{"formula": "SnGe3", "sg": "P3m1", "xc": "DFT (LDA)", "volume per atom [Å^3/atom]": 24.9}
{"formula": "wurtzite InP", "sg": "P63mc", "measured": "InP (F-43m): volume 25.27 Å³/atom (diffraction)", "xc": "WC", "volume per atom [Å^3/atom]": 25.5}
{"formula": "NiAs-type MnSb", "sg": "P63/mmc", "case": "spins ferromagnetic", "measured": "MnSb (P63/mmc): volume 21.42 Å³/atom (diffraction)", "xc": "DFT-PBE", "volume per atom [Å^3/atom]": 20.2}
{"formula": "NbWMo", "sg": "I4mm", "xc": "DFT-PBEsol", "volume per atom [Å^3/atom]": 16.1}
{"formula": "Si5C3Ge2", "sg": "I-4m2", "case": "-3% biaxial strain in the (001) plane", "xc": "DFT-PBEsol", "volume per atom [Å^3/atom]": 13.3}
{"formula": "λ-LaBO3", "case": "at 3 GPa", "measured": "LaBO3 (Pnma) at ambient pressure: volume 12.52 Å³/atom (diffraction)", "xc": "DFT-PBEsol", "volume per atom [Å^3/atom]": 11.8}
{"formula": "Mo2PtAg", "sg": "Pmm2", "case": "+2% uniaxial strain along [001]", "xc": "EAM (force field)", "volume per atom [Å^3/atom]": 16.8}
{"formula": "TiSi2O6", "sg": "C2", "xc": "DFT-PBE", "volume per atom [Å^3/atom]": 15.3}